Simulation summary

Calculations on tetragonal Ni4 Pd3 (I4/mmm) with PET-OMat-S (machine-learned potential) yield a bulk modulus B of 182 GPa. With MACE-MPA-0 (machine-learned potential), we obtain for C15 ZrMo2 (Fd-3m) a bulk modulus B of 167 GPa. In experiments on it, the bulk modulus is 200.4 GPa (longitudinal and transverse sound velocities). With PET-MAD-S 1.6 (machine-learned potential), we obtain for tetragonal Al1 Au1 S2 (P4$_2$/m) a bulk modulus B of 13 GPa. With HSE06 hybrid DFT, we obtain for tetragonal Ag1 Au1 Bi2 Sr2 (P-4m2) a bulk modulus B of 44 GPa. With r2SCAN meta-GGA, we obtain for tetragonal Mn1 Nb1 Pd6 (P4/mmm) a bulk modulus B of 186 GPa. Calculations on monoclinic Ga3 Ru2 Y2 (C2/m) with SevenNet-l3i5 (machine-learned potential) yield a bulk modulus B of 100 GPa. Calculations on orthorhombic Fe1 Mg2 N4 P1 (Fmm2) with MACE-MPA-0 (machine-learned potential) yield a bulk modulus B of 159 GPa. Calculations on tetragonal Fe1 Si1 Zr1 (P4/nmm) (with the lattice vectors of LuFeSi) with HSE06 hybrid DFT yield a bulk modulus B of 97 GPa.